{"compound": "ScLiS₂", "space_group": "No. 187", "method": "DFT-PBEsol", "calculated bandgap energy [eV]": 0.95}
{"compound": "Al₃PAs₂", "space_group": "No. 119", "method": "GW (G₀W₀@PBEsol)", "calculated bandgap energy [eV]": 2.09}
{"compound": "anti-K2NiF4-type Ca₄P₂O", "method": "revPBE", "calculated bandgap energy [eV]": 1.28}
{"compound": "MoWS₄", "space_group": "No. 187", "method": "AM05", "calculated bandgap energy [eV]": 0.80, "experiment": "MoWS4 (alloy, P63/mmc): band gap = 1.4 eV (photoluminescence at ambient conditions)"}
{"compound": "indium(II) selenide", "system": "two-dimensional crystal, two monolayers stacked with a 180° twist, selenium above indium", "method": "PBE+D3", "calculated bandgap energy [eV]": 1.10}
{"compound": "SnMgAg₂Y₂", "space_group": "No. 156", "system": "superlattice, 1/1 stacking", "method": "DFT (LDA)", "calculated bandgap energy [eV]": 0.00}
{"compound": "tin(IV) oxide", "system": "two-dimensional crystal, bilayer, parallel stacking, O above subsurface O", "method": "HSEsol", "calculated bandgap energy [eV]": 3.79}
{"compound": "gallium monoselenide", "system": "two-dimensional crystal, bilayer, one layer rotated by 180°, Se at the hollow site", "method": "HSE06@PBE", "calculated bandgap energy [eV]": 2.18}
{"compound": "AlBN2", "space_group": "P3m1", "method": "HSE06@PBE", "calculated bandgap energy [eV]": 5.55}
{"compound": "InGaO2", "system": "sheet, two layers, turned 180°, O over In", "method": "optB88-vdW", "calculated bandgap energy [eV]": 0.00}
{"compound": "YAgTe₂", "space_group": "No. 122", "method": "HSE06@PBE", "calculated bandgap energy [eV]": 2.41}
{"compound": "cubic potassium metaniobate", "method": "GLLB-SC", "calculated bandgap energy [eV]": 3.55}
{"compound": "MoSTe", "system": "sheet, two layers, parallel, S over a hollow", "method": "HSEsol", "calculated bandgap energy [eV]": 0.28}
{"compound": "In2Ga2P2SbAs", "space_group": "Pmm2", "system": "3 + 3 superlattice", "method": "DFT-PBE", "calculated bandgap energy [eV]": 0.00}
{"compound": "Zn₂Mg₂SSeTe₂", "space_group": "No. 99", "system": "superlattice, 1/1 stacking", "method": "DFT (LDA)", "calculated bandgap energy [eV]": 0.00}
{"compound": "Mo₂S₂TeSe", "space_group": "No. 156", "system": "superlattice, 1/1 stacking", "method": "GW (G₀W₀@PBE)", "calculated bandgap energy [eV]": 0.82}